First-principles data

Q: What does DFT (r2SCAN) give for ordered Zr0.75Ti0.25PtSi in Pm, #6 (+1% biaxial strain in the (001) plane) (remark: doubtful: the average over energy may be far from the value at the Fermi level itself, and can even change the other way)?
A: The density of states within about 0.4 eV of the Fermi energy is 0.299 states/eV per atom.

Q: What does revPBE give for MoN6W5 in P-6m2, #187 (+0.5% biaxial strain in the (0001) plane)?
A: The density of states within about 0.4 eV of the Fermi energy is 0.545 states/eV per atom.

As measured, CoF3K (P4/mmm) has an ordered moment of 3.33 μB (powder, for Co, neutron diffraction).
Q: What does AM05 give for CoF3K in P4/mmm, #123?
A: The density of states within about 0.4 eV of the Fermi energy is 0.711 states/eV per atom and the largest atomic spin magnetic moment is 2.622 μB.

Task: estimate the DFT (LDA) result for SSeV in P3m1, #156 (on the lattice of NbSSe).
Answer: density of states within about 0.4 eV of the Fermi energy 0.658 states/eV per atom, spin polarization near the Fermi level -16.04 % and largest atomic spin magnetic moment 0.710 μB

Task: estimate the DFT (PBE) result for CoIr2Ni5Si8 in Pm, #6 (+4.5% biaxial strain in the (001) plane).
Answer: density of states within about 0.4 eV of the Fermi energy 0.355 states/eV per atom, elastic strain energy 42.05 meV atom⁻¹ and average in-plane stress (tensile positive) 10.56 GPa

Q: What does DFT (PBEsol) give for AgRu in Pmma, #51?
A: The density of states within about 0.4 eV of the Fermi energy is 0.966 states/eV per atom and the relative energy E_rel (reference: P-6m2 ordering) is -27.96 meV atom⁻¹.

Q: What does DFT (PBE) give for Co3MgNi3Sn6 in Cmm2, #35 (+0.8% biaxial strain in the (001) plane)?
A: The density of states within about 0.4 eV of the Fermi energy is 0.587 states/eV per atom, the spin polarization near the Fermi level is -8.50 % and the largest atomic spin magnetic moment is 0.661 μB.

In experiments on unstrained Br2Fe2O5Sr3 (I4/mmm), the ordered moment is 4.07 μB (for Fe, 2 K, neutron powder diffraction).
Task: estimate the optB88-vdW result for Br2Fe2O5Sr3 in I4/mmm, #139 (+1.5% biaxial strain in the (001) plane) (remark: not the ground state).
Answer: density of states within about 0.4 eV of the Fermi energy 0.338 states/eV per atom, spin polarization near the Fermi level -23.58 % and largest atomic spin magnetic moment 3.345 μB

Q: What does optB88-vdW give for ordered PtGe0.25Si0.75 in P21, #4?
A: The density of states within about 0.4 eV of the Fermi energy is 0.289 states/eV per atom.

Task: estimate the r2SCAN+rVV10 result for Al6Co2RhRu3 in Cmmm, #65 (+0.8% biaxial strain in the (001) plane).
Answer: density of states within about 0.4 eV of the Fermi energy 0.527 states/eV per atom

Task: estimate the DFT (PBEsol) result for Ag2Co2MgMn in P21/m, #11 (-0.75% uniaxial strain along [001]).
Answer: density of states within about 0.4 eV of the Fermi energy 0.955 states/eV per atom, spin polarization near the Fermi level -16.78 %, largest atomic spin magnetic moment 2.696 μB, elastic strain energy 0.155 meV atom⁻¹ and uniaxial stress σ (positive in tension) -0.450 GPa

Task: estimate the DFT (LDA) result for AsSbSi2Te5 in P3m1, #156 (P3m1 order with 10% unlike pairs).
Answer: density of states within about 0.4 eV of the Fermi energy 0.342 states/eV per atom

Q: What does PBE+D3(BJ) give for ordered Ti0.25Hf0.75SeTe in P3m1, #156?
A: The density of states within about 0.4 eV of the Fermi energy is 0.290 states/eV per atom.

Q: What does DFT (LDA) give for Si6CGe5 in P3m1 (+3% biaxial strain in the (0001) plane, other dimensions held)?
A: The density of states within about 0.4 eV of the Fermi energy is 0.075 states/eV per atom.

As measured, Fe3Se4 (monoclinic Cr3S4 type, C2/m) has an ordered moment of 2.27 μB (powder, for Fe, 4.2 K, neutron diffraction).
Q: What does DFT (PBE) give for monoclinic Fe3Se4 in C2/m, #12 (spins alternating (010) planes)?
A: The density of states within about 0.4 eV of the Fermi energy is 1.060 states/eV per atom, the largest atomic spin magnetic moment is 1.782 μB and the ΔE relative to the FM-initialized calculation is 42.61 meV per Fe atom.

Q: What does DFT (PBE) give for NSTa2 in Amm2, #38 (-1.2% uniaxial strain along [010])?
A: The density of states within about 0.4 eV of the Fermi energy is 0.421 states/eV per atom.

Q: What does DFT (PBE) give for Al12Mo in Im-3, #204 (+2.25% shear strain between [110] and [001])?
A: The density of states within about 0.4 eV of the Fermi energy is 0.318 states/eV per atom.

Q: What does r2SCAN+rVV10 give for MoP4TaW2 in P-6m2, #187?
A: The density of states within about 0.4 eV of the Fermi energy is 0.380 states/eV per atom.

Task: estimate the DFT (r2SCAN) result for B1 InSb.
Answer: density of states within about 0.4 eV of the Fermi energy 0.572 states/eV per atom and total energy per atom referenced to the wurtzite (B4) structure 185.3 meV atom⁻¹

Q: What does DFT (r2SCAN) give for CN5V5Zr in P3m1, #156 (+1% biaxial strain in the (0001) plane)?
A: The density of states within about 0.4 eV of the Fermi energy is 0.433 states/eV per atom, the elastic strain energy is 3.715 meV atom⁻¹ and the average in-plane stress (tensile positive) is 6.453 GPa.

Q: What does DFT (PBE) give for MnFe2Pt4Ni5 in Pmm2?
A: The density of states within about 0.4 eV of the Fermi energy is 0.896 states/eV per atom, the spin polarization near the Fermi level is -28.09 % and the largest atomic spin magnetic moment is 3.334 μB.

Q: What does DFT (PBEsol) give for pentlandite Co9S8 (+2.25% biaxial strain in the (001) plane, other dimensions held)?
A: The density of states within about 0.4 eV of the Fermi energy is 0.505 states/eV per atom.

In experiments on Fe3Y (R-3m), the ordered moment is 1.77 μB (polycrystal, for Fe, 2 K, mean over Fe sites).
Q: What does DFT (PBEsol) give for Fe3Y in R-3m, #166?
A: The density of states within about 0.4 eV of the Fermi energy is 1.040 states/eV per atom, the spin polarization near the Fermi level is -11.15 % and the largest atomic spin magnetic moment is 1.950 μB.

Task: estimate the AM05 result for Mo2CoNiSi8 in P2/m (at 12 GPa).
Answer: density of states within about 0.4 eV of the Fermi energy 0.300 states/eV per atom

Q: What does DFT (r2SCAN) give for Al3CoNi2 in P4/mmm, #123 (-1% biaxial strain in the (001) plane)?
A: The density of states within about 0.4 eV of the Fermi energy is 0.408 states/eV per atom, the spin polarization near the Fermi level is 10.06 % and the largest atomic spin magnetic moment is 0.646 μB.

Q: What does DFT (LDA) give for Sn7Ge3Si6 in Pm (-1.5% biaxial strain in the (010) plane)?
A: The density of states within about 0.4 eV of the Fermi energy is 0.137 states/eV per atom.

Task: estimate the RPBE result for FeLi3N2 in Ibam, #72 (+3.6% shear strain between [001] and [100]).
Answer: density of states within about 0.4 eV of the Fermi energy 0.351 states/eV per atom, spin polarization near the Fermi level -39.79 % and largest atomic spin magnetic moment 0.829 μB

Task: estimate the PBE+D3(BJ) result for Bi-IV.
Answer: density of states within about 0.4 eV of the Fermi energy 0.558 states/eV per atom

Task: estimate the DFT (LDA) result for C36 Laves phase Co2Nb (+2.4% uniaxial strain along [1-100]).
Answer: density of states within about 0.4 eV of the Fermi energy 1.531 states/eV per atom

Q: What does DFT (PBEsol) give for ZrC12 in Fm-3m?
A: The density of states within about 0.4 eV of the Fermi energy is 0.444 states/eV per atom.

Task: estimate the DFT (LDA) result for Fe7O8 in R-3m (-1.5% uniaxial strain along [0001]).
Answer: density of states within about 0.4 eV of the Fermi energy 0.908 states/eV per atom, spin polarization near the Fermi level -7.16 % and largest atomic spin magnetic moment 3.387 μB

Task: estimate the DFT (PBE) result for B5CZr6 in C2/m, #12.
Answer: density of states within about 0.4 eV of the Fermi energy 0.488 states/eV per atom